When Ti6NbN7 (space group R-3m) (at 9 GPa) is calculated with DFT (PBE), the a-axis lattice constant is 2.985 angstrom, the cell parameter along the c axis is 51.52 angstrom, the mass per unit volume is 5.992 g/cm³, the mean distance to the closest neighbouring atom is 2.107 angstrom, the min. N–1NN distance is 2.090 angstrom and the largest N–ligand distance in the first coordination shell is 2.189 angstrom.

When Ga7Te10 (space group R32) is calculated with DFT (r2SCAN), the a-axis lattice constant is 14.58 angstrom, the cell parameter along the c axis is 18.03 angstrom, the mass per unit volume is 5.295 g/cm³, the mean distance to the closest neighbouring atom is 2.606 angstrom, the min. Te–1NN distance is 2.562 angstrom and the largest Te–ligand distance in the first coordination shell is 2.686 angstrom. As measured, it has a = 14.323, c = 17.855 Å (diffraction).